Calculated properties

According to GW (G₀W₀@r²SCAN), Ir3Rb2CsS6 (Cm) has a calculated bandgap of 2.16 eV.

At the r²SCANh level, Mg3Be3Se4Te2 (P3m1) shows a calculated smallest direct gap of 2.369 eV.

At the r²SCAN+D3(BJ) level, MoSSe (Cm) ((100) plane strained biaxially by +0.75%) shows a lattice parameter a of 12.76 Å, a cell length b of 3.261 Å, a cell length c of 5.635 Å, a ρ of 5.910 g/cm3, a mean nearest-neighbor separation of 2.444 Å and a d_min(Se–first shell) of 2.531 Å.

At the HSE12s level, CoTeO (P4/nmm) shows a total magnetic moment per atom of 1.00 μ_B/atom.

According to DFT (r2SCAN), OsSrCs2O6 (Fm-3m) has a ρ of 6.296 g/cm3, a mean nearest-neighbor separation of 2.176 Å, a lattice parameter a of 8.771 Å and a mean bond length between the Cs site and its 12 nearest neighbours of 3.119 Å.

According to LAK, La3MgO (Pm-3m) has an E_form of -1.36 eV/atom.

According to HISS+SOC, InAlP2 (I-42d) (-1.5% biaxial strain in the (001) plane) (remark: without LO-TO splitting) has a highest Γ-point phonon frequency of 464 cm^-1.

At the hybrid DFT (HSE06) level, AlB2-type manganese diboride (+2.25% shear deformation between [0001] and [11-20]) shows a total magnetic moment per atom of 0.00 μ_B/atom. In experiments on unstrained MnB2 (AlB2 type, P6/mmm), the saturation moment per atom is 0.0633 μB.

According to PET-MAD-S 1.6 (machine-learned potential), Sr2Y (R-3m) has an average volume per atom of 44.2 A^3/atom.

According to DFT (PBEsol), TaMnRh2 (P4/mmm) (remark: without LO-TO splitting) has a highest Γ-point phonon frequency of 250 cm^-1.

According to HSE06+D3, TeSe2 (R-3m) has a lattice parameter a of 3.913 Å, a cell length c of 19.11 Å, a ρ of 5.613 g/cm3, a mean nearest-neighbor separation of 2.789 Å, a d_min(Te–first shell) of 2.789 Å and a maximum first-shell bond length around tellurium of 2.789 Å.

At the DFT (LDA) level, BTe (P-3m1) shows an average volume per atom of 20.4 A^3/atom.

According to mTASK, PtBaSe (P63/mmc) has a calculated bandgap of 0.00 eV.

According to EAM (force field), Co5NiTi (P4/mmm) (remark: doubtful: it relaxed to a cell whose proportions differ from the given one's by over 8%) has an average volume per atom of 13.0 A^3/atom.

According to HISS+SOC, Cu2SiS3 (Cmc21) has a calculated smallest direct gap of 3.059 eV. Experiment gives Cu2SiS3 (Cc) a band gap of 2.56 eV (powder).

According to DFT (r2SCAN), sodium metaborate (Cmc21) ([010] axis strained uniaxially by +1.5%) has an average volume per atom of 12.8 A^3/atom. When unstrained NaBO2 (R-3c) is measured, the volume is 11.08 Å³/atom (diffraction).

At the DFT (PBEsol) level, Mg2CdZn3O6 (P3m1) (+1.6% biaxial strain in the (10-10) plane) (remark: without LO-TO splitting) shows a highest Γ-point phonon frequency of 596 cm^-1.

At the DFT (r2SCAN) level, InLu7O12 (Pm) (constrained to the Sc7InO12 lattice) (remark: without LO-TO splitting) shows a highest Γ-point phonon frequency of 727 cm^-1.

At the MACE-MPA-0 (machine-learned potential) level, AgLi3Ba4P4 (Imm2) shows an E_form of -0.87 eV/atom.

According to vdW-DF, AgLiZr (P4/nmm) has a density of states N(E) averaged over approximately E_F ± 0.2 eV of 0.425 states/eV per atom.

At the MS-PBEl level, CuMoZr2 (P4/mmm) shows a density of states N(E) averaged over approximately E_F ± 0.2 eV of 0.874 states/eV per atom and a Fermi-surface average of v_F of 3.695 10⁵ m/s.

According to vdW-DF3-opt1, NiRu3Y2 (R-3m) (constrained to the Sc2Ru3Ni lattice) has a density of states N(E) averaged over approximately E_F ± 0.2 eV of 0.628 states/eV per atom.

According to r²SCAN+rVV10, RuHfZr4 (P4/mmm) has an E_form of -0.20 eV/atom.

According to vdW-DF3-opt1, Sn3MgSr (I-4m2) has a calculated bandgap of 0.00 eV.

According to DFT (PBEsol), Pd2Fe2Cr (Fmmm) (remark: doubtful) has a total magnetic moment per atom of 0.68 μ_B/atom.

At the hybrid DFT (HSE06) level, Rh2Cr (P63/mmc) shows an average volume per atom of 12.8 A^3/atom.

According to MACE-MPA-0 (machine-learned potential), Ga2AgCa3 (P4/mmm) has a lowest optical-branch frequency at the BZ center (negative for an imaginary mode) of 61.04 cm^-1.

According to hybrid DFT (HSE06), zinc selenide (I4/m) has an E_form of -0.76 eV/atom. Experiment gives ZnSe (stilleite, F-43m) a formation enthalpy of -163 kJ/mol, or -0.845 eV/atom.

At the PET-MAD-S 1.6+D3(BJ) (machine-learned potential) level, YHBr2 (P63/mmc) ((0001) plane strained biaxially by -2.4%) shows an average volume per atom of 21.2 A^3/atom.

At the vdW-DF3-opt1 level, Zr2GeAsTe2 (P-4m2) shows a density of states N(E) averaged over approximately E_F ± 0.2 eV of 0.311 states/eV per atom.

According to hybrid DFT (HSE06), GaHg2CuTe3S (Cm) ((001) plane strained biaxially by +3.6%) has a calculated bandgap of 0.72 eV.

At the DFT (r2SCAN) level, RuNbSi (I4mm) shows a ρ_ph(300 K) in the ab plane of 40.44 μΩ cm, an e-ph resistivity at 300 K (I ∥ c) of 57.45 μΩ cm, a dimensionless electron–phonon coupling λ_el-ph of 0.720 and an electron mean free path at 300 K of 2.909 nm.